{"compound": "Cu2HgZrSe2Te2", "space_group": "Fmm2", "system": "+1% biaxial strain in the (100) plane", "method": "r²SCAN", "elastic strain energy [meV atom⁻¹]": 1.368, "mean in-plane normal stress in the tension-positive convention [GPa]": 0.803}
{"compound": "BaSn2O3", "space_group": "C2/c", "method": "r²SCAN", "calculated energy band gap [eV]": 1.38}
{"compound": "CoNiIn2", "space_group": "P4/mmm", "method": "LDA", "remark": "doubtful: it includes the strain energy of another functional's geometry", "E_f [eV per atom]": 0.05}
{"compound": "ZnV2O6", "space_group": "Amm2", "system": "at 2 GPa", "method": "r²SCAN", "atomic volume [A^3/atom]": 14.4, "lab value": "ZnV2O6 (C2) at ambient pressure: volume 11.07 Å³/atom (diffraction)"}